[HSE06] Sc2VAlO6 (R3, No. 146), Si on the Al site (Si(Al)), on 1 of 4 sublattice sites (remark: doubtful: the run may have ended in a false, metastable or unconverged electronic or spin state): energy of substitution = 2.3 eV
[LDA] Li2Ba2SbBi (11-20) (P-6m2, No. 187), film thickness 12.3 Å: conduction band minimum below the vacuum level = 3.1 eV
[r2SCAN] Au3In3BiSb2 (11-20) (P3m1, No. 156), film thickness 4.6 Å (remark: doubtful: it includes the strain energy of another functional's geometry): surface formation energy = 0.4 J/m²
[r2SCAN] Rb2PdI6 (I4/m): average volume per atom = 40 Å^3/atom [experimental value: Rb2PdI6 (Fm-3m): volume = 38.87 Å³/atom (diffraction)]
[r2SCAN] Cs2SnHg2Te4 (010) (C2/m, No. 12), film thickness 7.0 Å: conduction band minimum below the vacuum level = 2.6 eV
[PET-MAD-S 1.6 (machine-learned potential)] Ba6Mg2In (Fmmm, No. 69): wavenumber of the lowest-lying optical phonon at the Brillouin zone centre (negative if imaginary) = 40.01 cm⁻¹
[r2SCAN] BaSrBiF2 (I4mm, No. 107), neutral F self-interstitial (F(i)), 25-atom simulation cell (remark: doubtful: the average over energy may be far from the value at the Fermi level itself, and can even change the other way): DOS near E_F (about ±0.4 eV) = 0.077 states/eV per atom
[mTASK] ordered Ga0.4Al0.6As0.2Sb0.8 (P1, No. 1), Si on the Sb site (Si(Sb)) (site 2 of 4), on 1 of 12 sublattice sites: computed widest DOS gap near the Fermi level E_F = 1.422 eV, computed gap between the highest occupied and lowest unoccupied levels = 0.000 eV
[HSE06] ordered CsLi2As0.5Sb0.5 (Pmm2, No. 25), Pt on the Li site (Pt(Li)) (next to 1 As, 3 Li and 2 Sb), on 1 of 16 sublattice sites: energy of substitution = 0.8 eV
[PBEsol] Rb2NaVF6 (Fm-3m), neutral Rb vacancy, 30-atom cell: DOS near E_F (about ±0.4 eV) = 0.433 states/eV per atom, spin polarization around the Fermi energy = 100 %, net μ_spin per cell = 5 μB, highest spin moment of any atom = 1.450 μB
[r2SCAN] CaCdC2O6 (R-3, No. 148), Lu on the Ca site (Lu(Ca)), on 1 of 4 sublattice sites: a-axis length = 4.983 angstrom, c = 16.75 angstrom, average distance from the dopant site to its 6 nearest neighbors = 2.233 angstrom, lattice volume change on a per-atom basis = 1.155 %
[r2SCAN] TiNbW4N6 (Pmm2), neutral W vacancy (site 1 of 2), 48-atom cell: average outward breathing displacement of the defect's nearest neighbours = 0.066 angstrom, maximum change in position of a host atom = 0.125 angstrom
[r2SCAN+SOC] VMo3 (110) (Fm-3m, No. 225), film thickness 6.5 Å: surface formation energy = 3.2 J/m²
[PBEsol] TiIrP (P-62m): average volume per atom = 14 Å^3/atom
[r2SCAN] 2H-AlP: a-axis length = 3.862 angstrom, c = 6.346 angstrom, D_calc = 2.348 g/cm3, average nearest-neighbor distance ⟨d_NN⟩ = 2.367 angstrom, smallest interatomic separation = 2.367 angstrom [experimental value: AlP (cubic, F-43m): density = 2.4 g/cm³ (300 K)]
[r2SCAN+SOC] LaScGa2 (Fm-3m, No. 225) (remark: doubtful: it includes the strain energy of another functional's geometry): E_form = -0.6 eV per atom
[HSE06] Ge3Se4 (110) (C2/m, No. 12), film thickness 7.1 Å: work function Φ = 5.1 eV
[r2SCAN] SrPd2GeP (I4mm): DOS near E_F (about ±0.4 eV) = 0.452 states/eV per atom
[HSE06] FrGaSSe (P-1), (100) surface, 5.5 Å film: average nearest-neighbor distance ⟨d_NN⟩ = 2.612 angstrom, slab thickness d between the centres of the outermost atoms = 3.869 angstrom, smallest interatomic separation = 2.220 angstrom
[PBEsol] CeRuAsO (P4/nmm), (100) surface, 4.1 Å film: work function Φ = 4.3 eV
[BLYP] Co2Pt2Cu (Imm2) (remark: doubtful: it includes the strain energy of another functional's geometry): E_form = 0.0 eV per atom
[r2SCAN+SOC] ScPt2In (110) (P4/mmm, No. 123), film thickness 7.3 Å: computed energy gap = 0.0 eV
[HSE06] Nb3Sb2Te5 (I-43m, No. 217), Bi on the Te site (Bi(Te)) (4-fold site), on 1 of 20 sublattice sites: computed widest DOS gap near the Fermi level E_F = 1.037 eV, computed gap between the highest occupied and lowest unoccupied levels = 0.000 eV
[PBEsol] wolframite-type MgMoO4, Ge on the O site (Ge(O)) (next to 1 Mg and 2 Mo), on 1 of 16 sublattice sites (remark: doubtful: two programs disagree under PBEsol): highest spin moment of any atom = 0.353 μB